Computed values

With GGA-PBEsol, we obtain for Pb$_{2}$Zr (space group P2$_{1}$/m) a DOS within ~0.4 eV of E$_{F}$ of 0.438 states/eV per atom.

With HSE06 hybrid DFT, we obtain for PtPd$_{2}$V (space group P4/mmm) (-2.4% biaxial strain in the (100) plane) (remark: doubtful: the cells may be in different spin or electronic states, so their differences needn't come from the stated change) a DOS within ~0.2 eV of E$_{F}$ of 0.415 states/eV per atom, a spin polarization near the Fermi level of 13.57 %, a highest spin magnetic moment among all atomic sites of 1.787 μB, an energy relative to the unstrained structure of 5.824 meV per atom and an avg. in-plane stress (+ = tension) of -5.889 GPa.

Calculations on CaSe2 (space group Cmcm) with r2SCAN meta-GGA yield a theoretical electronic band gap of 0.00 eV.

When unstrained ZnO (P63mc) is measured, the band gap is 3.37 eV (300 K). Calculations on zinc monoxide (space group R3m) (+4.5% uniaxial strain along [0001]) with AM05 yield a theoretical smallest valence-to-conduction band gap at the same k-point of 0.644 eV.

With r2SCAN meta-GGA, we obtain for ordered GeSe$_{0.25}$Te$_{0.75}$ (space group P4/mmm) a ρ of 6.085 g/cm3, an avg. NN distance r$_{NN}$ of 2.902 angstrom, a lattice parameter a of 4.172 angstrom, a lattice parameter c of 11.79 angstrom and a mean Ge-site bond distance (CN = 6) of 2.950 angstrom.

With HSE06 hybrid DFT, we obtain for In$_{3}$Cd$_{3}$P$_{3}$Se$_{2}$S (space group Cm) (at 0.5 GPa) (remark: without LO-TO splitting) an ω$_{max}$(Γ) of 348 cm^-1.

As measured, NiGe (Pnma) has a = 5.381, b = 3.428, c = 5.811 Å (on the paper's own axes). With r2SCAN meta-GGA, we obtain for orthorhombic nickel monogermanide a lattice parameter a of 5.284 angstrom, a b of 3.464 angstrom, a lattice parameter c of 5.811 angstrom, a ρ of 8.201 g/cm3, an avg. NN distance r$_{NN}$ of 2.324 angstrom and a distance from nickel to the closest atom in its first coordination shell of 2.324 angstrom.

Calculations on ordered Mg$_{0.6}$Zn$_{0.4}$S (space group C2/m) with r2SCAN meta-GGA yield a mean S-site bond distance (CN = 6) of 2.575 angstrom.

With r2SCAN meta-GGA, we obtain for VPt5 (space group P4/mmm) a formation enthalpy of -0.29 eV/atom.

With SCAN+rVV10, we obtain for PdPt$_{2}$ (space group I4/mmm) a DOS within ~0.2 eV of E$_{F}$ of 1.699 states/eV per atom and an average Fermi velocity of 3.698 10⁵ m/s.

Calculations on Zn$_{2}$MgS$_{3}$ (space group P3m1) (+1% biaxial strain in the (0001) plane) with PBEsol on HSE06 bands + SOC yield an isotropically averaged electron mobility μ$_{e}$ at 300 K of 331.7 cm²/Vs, a directionally averaged electron mobility in the plane of the applied strain at T = 300 K of 343.5 cm²/Vs, a μ$_{e}$ at 300 K (⊥ strained plane) of 308.1 cm²/Vs, a hole mobility at 300 K averaged over x, y and z of 21.55 cm²/Vs, a μ$_{h}$ (strain-plane average, 300 K) of 19.64 cm²/Vs and a hole mobility perpendicular to the strained plane at 300 K of 25.37 cm²/Vs.

With MACE-MPA-0 (machine-learned potential), we obtain for ordered TaAs$_{0.25}$P$_{1.75}$ (space group P1) an atomic volume of 16.3 A^3/atom.

Calculations on Ti$_{2}$ZrLuP$_{2}$ (space group I4mm) (+1.5% biaxial strain in the (001) plane) with DFT-LDA yield an atomic volume of 16.5 A^3/atom.

Measurements on unstrained ZnAl2Se4 (I-4) find a band gap of 3.52 eV (13 K, optical energy gap). Calculations on zinc aluminum selenide (space group I-42m) (+2% biaxial strain in the (110) plane) with HSE06 hybrid DFT yield a theoretical electronic band gap of 2.79 eV.

Calculations on Hf2VSi2Ge (space group Cmmm) with HSE06 hybrid DFT yield an atomic volume of 16.3 A^3/atom.

With HISS, we obtain for ordered TlHf$_{0.5}$Zr$_{0.5}$S$_{2}$Cl (space group Pm) a S-wave velocity of the polycrystalline material of 1.503 km/s and a Θ$_{D}$ (elastic) of 167.2 K.

With r2SCAN meta-GGA, we obtain for Pt3Sn2S2 (space group R-3m) an atomic volume of 20.4 A^3/atom.

With HSE06 hybrid DFT, we obtain for Zn$_{5}$CdS$_{4}$Te$_{2}$ (space group P3m1) a theoretical smallest valence-to-conduction band gap at the same k-point of 1.109 eV and a directionally averaged hole effective mass (harmonic mean) of 0.331 m₀.

With optB88-vdW, we obtain for AgRhS2 (space group R-3m) (remark: without LO-TO splitting) an ω$_{max}$(Γ) of 392 cm^-1.

Calculations on ZrLaPO$_{6}$ (space group P312) with GGA-PBEsol yield an atomic volume of 12.6 A^3/atom.

Calculations on ordered Cd$_{0.8}$Hg$_{0.2}$S$_{0.2}$Se$_{0.8}$ (space group R3m) (+0.8% biaxial strain in the (0001) plane) with PET-MAD-S 1.6 (machine-learned potential) yield a lowest zone-center optical phonon frequency (negative if imaginary) of 20.22 cm^-1.

With PET-MAD-S 1.6 (machine-learned potential), we obtain for SnV$_{5}$ (space group Cmmm) a formation enthalpy of -0.06 eV/atom.

With MACE-MPA-0 (machine-learned potential), we obtain for AlGaInP$_{3}$ (space group P3m1) a lowest zone-center optical phonon frequency (negative if imaginary) of 61.01 cm^-1.

Calculations on Rb3CdH5 (space group I4/mcm) (+1.6% biaxial strain in the (001) plane) with GGA-PBEsol yield a lowest zone-center optical phonon frequency (negative if imaginary) of 29.86 cm^-1, an average ε$_{∞}$ of 3.203, a n$_{avg}$ (long-wavelength limit, mean over directions) of 1.790 and a signed birefringence (n$_{ε}$ − n$_{ω}$) of 0.025.

With DD-RSH-CAM, we obtain for ordered ZnS$_{0.25}$Se$_{0.75}$ (space group P3m1) a theoretical smallest valence-to-conduction band gap at the same k-point of 3.047 eV.

With HSE06 hybrid DFT, we obtain for La$_{3}$As$_{2}$S (space group P-3m1) (remark: without LO-TO splitting) an ω$_{max}$(Γ) of 225 cm^-1.

When Ga2O3 (C2/m) is measured, the formation enthalpy is -1083.3 kJ/mol, or -2.2455 eV/atom (298 K). With r2SCAN meta-GGA, we obtain for Rh2O3(II)-type gallium sesquioxide a formation enthalpy of -2.01 eV/atom.

With rVV10, we obtain for AsSbSeTe$_{2}$ (space group C2/m) an atomic volume of 30.1 A^3/atom.

Calculations on CdNb$_{2}$Cl$_{6}$ (space group C2/m) with rVV10 yield a formation enthalpy of -1.26 eV/atom.

With HSE06 hybrid DFT, we obtain for V$_{4}$MoHf (space group F-43m) a theoretical electronic band gap of 0.00 eV.

With PBEsol on HSE06 bands + SOC, we obtain for Ca$_{3}$STe$_{2}$ (space group P-3m1) an isotropically averaged electron mobility μ$_{e}$ at 300 K of 76.01 cm²/Vs, a μ$_{e}$,ab (300 K) of 77.13 cm²/Vs, an electron mobility along the c axis at 300 K of 73.77 cm²/Vs, a hole mobility at 300 K averaged over x, y and z of 65.68 cm²/Vs, a basal-plane hole mobility at 300 K of 83.05 cm²/Vs and a hole drift mobility μ$_{p}$ (∥ c, T = 300 K) of 30.95 cm²/Vs.

Calculations on ordered TlGaSe$_{1.5}$Te$_{0.5}$ (space group R3m) (+0.8% biaxial strain in the (0001) plane) with PET-OMat-S+D3(BJ) (machine-learned potential) yield an energy relative to the unstrained structure of 0.820 meV per atom and an avg. in-plane stress (+ = tension) of 0.576 GPa.